Computed values

1. potassium tetraperoxoniobate (#121): r2SCAN ion-clamped dielectric constant 2.66, lowest zone-center optical phonon frequency 44 1/cm, ω_max(Γ) with LO–TO splitting 911 1/cm, mean polar phonon frequency 56 1/cm
2. zirconium nitride chloride (#129): r2SCAN ion-clamped dielectric constant 5.53, lowest zone-center optical phonon frequency -59 1/cm, ω_max(Γ) with LO–TO splitting 716 1/cm; vs experiment: ZrNCl (R-3m): electronic permittivity 5 (in the basal plane, optical reflectivity)